First-principles data

formula & space group & case & experiment & theory & remark & top zone-centre optical mode [cm-1] \\
\hline
LuAgF4 & P4/mmm & - & - & WC & without LO-TO splitting & 438 \\
SrCd2Al3 & P6/mmm & - & - & DFT-PBEsol & without LO-TO splitting & 313 \\
β-Si3N4 & P63/m & +1% biaxial strain in the (0001) plane & unstrained Si3N4 (beta, P63/m): highest zone-centre phonon = 1045 cm⁻¹ (ceramic, 300 K, micro-Raman) & DFT (r2SCAN) & without LO-TO splitting & 1050 \\
T′-lanthanum copper oxide & I4/mmm & +2% biaxial strain in the (110) plane & unstrained La2CuO4 (Cmce): highest zone-centre phonon = 684 cm⁻¹ (10 K, infrared reflectance with Kramers-Kronig analysis) & PET-MAD-S 1.6 (machine-learned potential) & without LO-TO splitting & 472 \\
Zr2VMo2 & R-3m & - & - & hybrid DFT (HSE06) & without LO-TO splitting & 231 \\
TaFeIrAl & F-43m & - & - & DFT (r2SCAN) & without LO-TO splitting & 304 \\
Zr4Fe2Pd2Bi3Sb & C2 & - & - & hybrid DFT (HSE06) & without LO-TO splitting & 244 \\
O3-NaScO2 & - & - & - & PET-OMAD-S (machine-learned potential) & without LO-TO splitting & 520 \\